Simulation summary

Within DFT (PBEsol), SbAsNb2O8 in P1 is found to have a formation energy of -2.14 eV atom⁻¹.

Within r²SCAN0, In4Al2As5Sb in Cm is found to have a calculated smallest valence-to-conduction band gap at the same k-point of 1.331 eV.

CdSnO3 in R-3 (using the CoSnO3 cell parameters) was studied in HSE06 hybrid DFT, where its calculated smallest valence-to-conduction band gap at the same k-point equals 3.567 eV. As measured, unstrained CdSnO3 (ilmenite, R-3) has a band gap of 3.07 eV.

Al3As2Sb in C2221 was studied in DFT (PBEsol), where its reciprocal of the direction-averaged inverse hole effective mass equals 0.208 m_e and its energy difference ΔE with respect to the I-4m2 ordered configuration equals -7.056 meV atom⁻¹.

Within r2SCAN meta-GGA, B2 RuAl in Pm-3m (-2.4% biaxial strain in the (001) plane) is found to have a density of states within about 0.2 eV of the Fermi energy of 0.717 states/eV per atom, a mean magnitude of the group velocity on the Fermi surface of 5.965 10⁵ m/s, a strain energy per atom of 18.62 meV atom⁻¹ and a direction-averaged in-plane stress σip (positive for tension) of -9.267 GPa.

CuPt-ordered In0.5Ga0.5As (+1.2% (0001) biaxial strain) was studied in PET-OMat-S (machine-learned potential), where its strain energy per atom equals 2.719 meV atom⁻¹ and its direction-averaged in-plane stress σip (positive for tension) equals 1.328 GPa.

Within SevenNet-0 (machine-learned potential), MnVO4 in Cmmm is found to have a bulk modulus of 151 GPa.

Within DFT (PBEsol), ordered Ga2Sb0.5P1.5As in Cm (-2% (001) biaxial strain) is found to have a longest Ga bond length in the first coordination shell of 2.484 Å and a strain perpendicular to the (001) plane of 1.708 %.

NiPt2P2O10 in P2_1/c was studied in PBE+U, where its unit-cell edge length a equals 7.185 Å, its cell parameter along the b axis equals 7.745 Å, its c equals 7.291 Å and its angle β between the conventional lattice vectors a and c equals 118.9 °.

ordered Sn0.5Si0.5O2 in F-43m was studied in DFT (PBE), where its electron band mass equals 0.46 m_e.

Within PET-OMAD-S (machine-learned potential), LiMg4As3 in P-6m2 is found to have a minimum optical phonon frequency ω_min at the Γ point (imaginary modes negative) of -282.4 cm^-1.

Nb in Im-3m was studied in DFT-LDA, where its D_calc equals 9.018 g/cm3, its average nearest-neighbor distance equals 2.811 Å, its unit-cell edge length a equals 3.246 Å and its average distance from the Nb site to its 8 nearest neighbors equals 2.811 Å. Experiment gives Nb (Im-3m) a density of 8.6 g/cm³ (fibre) and a = 3.3 Å (body-centred cubic, 300 K, X-ray diffraction).

LiInHf2O6 in Pmm2 was studied in PW91, where its formation energy equals -2.66 eV atom⁻¹.

Within DFT-LDA, ordered GaSb0.75As0.25 in P-43m (+1% uniaxial deformation along [001]) is found to have a calculated energy gap of 0.00 eV. In the lab, unstrained GaSb0.75As0.25 (alloy, F-43m) shows a band gap of 0.68 eV (polycrystal, 300 K, optical).

Within DFT (PBEsol), FeSi2 in P6/mmm (remark: doubtful) is found to have a calculated energy gap of 0.00 eV. In the lab, FeSi2 (β, Cmce) shows a band gap of 0.89 eV (direct, optical absorption).

ordered Rb0.5Na0.5O4Br in R3m was studied in PBE0@PBE, where its calculated smallest valence-to-conduction band gap at the same k-point equals 5.058 eV.

Si4Ge3C in P-43m (-1.5% biaxial strain in the (001) plane) was studied in PET-MAD-S 1.6 (machine-learned potential), where its strain energy per atom equals 4.586 meV atom⁻¹ and its direction-averaged in-plane stress σip (positive for tension) equals -2.740 GPa.

Within r2SCAN meta-GGA, ordered Al0.75In0.25N in Cm (-0.75% uniaxial deformation along [010]) is found to have a calculated energy gap of 2.74 eV.

Within DFT (PBEsol), MnFePt6 in I4/mmm is found to have a V/N of 14.4 Å³/atom.

In3P2As in Cm (-3% (001) biaxial strain) was studied in HSE06@PBE, where its calculated smallest valence-to-conduction band gap at the same k-point equals 0.939 eV.

Ga3AlIn2N6 in P31m was studied in GFN1-xTB (tight binding), where its polycrystalline shear modulus in the Voigt-Reuss-Hill approximation equals 41.72 GPa, its Young's modulus (Voigt–Reuss–Hill average) equals 108.5 GPa, its elastic constant C11 equals 149.4 GPa, its elastic constant C12 equals 62.28 GPa, its elastic constant C13 equals 54.59 GPa and its elastic constant C33 equals 177.2 GPa.

Within mBJ, YAlGa2N4 in I-4 (+0.8% uniaxial deformation along [001]) is found to have a calculated energy gap of 3.24 eV.

MnCo3 in R-3m (-0.5% (0001) biaxial strain) was studied in DFT (PBE), where its net magnetic moment μ equals 1.99 μB per atom. Measurements on unstrained Co0.75Mn0.25 (alloy, Fm-3m) find a saturation moment per atom of 0.5 μB (magnetisation).

CrTa3N4 in R-3m was studied in MACE-MPA-0 (machine-learned potential), where its formation energy equals -0.82 eV atom⁻¹.

Within DFT-LDA, Cr2Fe2Ni in Fmm2 (remark: doubtful: it includes the strain energy of another functional's geometry) is found to have a formation energy of 0.09 eV atom⁻¹.

Within DFT-LDA, InGaTe2 in P3m1 is found to have a V/N of 30.8 Å³/atom.

LiBe2SiGe in P4/nmm was studied in PET-OMAD-S (machine-learned potential), where its polycrystalline shear modulus in the Voigt-Reuss-Hill approximation equals 43.60 GPa, its Young's modulus (Voigt–Reuss–Hill average) equals 109.3 GPa, its elastic constant C11 equals 126.8 GPa, its elastic constant C12 equals 53.63 GPa, its elastic constant C13 equals 29.78 GPa and its elastic constant C33 equals 189.0 GPa.

Nb5Cu4Si4 in I4/m (-0.5% (001) biaxial strain) was studied in DFT (PBE), where its strain perpendicular to the (001) plane equals 0.441 %.

A two-dimensional (2D) nanosheet of MoSSe (uniaxial strain εyy = +0.5%, y in-plane and ⊥ shortest lattice vector) was studied in DFT (PBEsol), where its strain energy per atom equals 0.227 meV atom⁻¹ and its in-plane uniaxial stress (+ tensile, − compressive) equals 0.607 N/m.

Within DFT-LDA, SnO2 in P42/mnm (on the lattice of TiO2) is found to have a calculated smallest valence-to-conduction band gap at the same k-point of 2.976 eV. Experiment gives unstrained SnO2 (P42/mnm) a band gap of 3.54 eV.

TaP in P-6m2 was studied in SCAN, where its formation energy equals -0.96 eV atom⁻¹.

Within DFT (PBEsol), MgZn3O4 in Amm2 (-2.4% uniaxial strain along [010]) is found to have a strain energy per atom of 2.593 meV atom⁻¹ and an applied uniaxial stress (σ > 0 for tension) of -2.840 GPa.